First-principles data

1. LaBiOS₂ (#11): r2SCAN calculated band gap 1.07 eV; vs observed: LaBiOS2 (layered BiS2-type, P4/nmm): band gap 1.1 eV (ceramic, 300 K, ultraviolet photoemission)
2. ordered GaSb₀.₅P₀.₅ (#122): r2SCAN+rVV10 D_calc 5.08 g/cm3, signed distance to the hull of all other phases (positive above) 34 meV atom⁻¹, atomization energy per atom 3.43 eV/atom
3. CsSr₅N₁₀ (#129): r2SCAN+rVV10 largest atom-resolved magnetic moment 0.26 Bohr magnetons, μ0M 0.00 T, absolute value of the spin polarization at EF 10 %
4. La₄CuGaAs₂F₂ (#194): r2SCAN shear modulus G 33 GPa, Young's modulus (Y) 87 GPa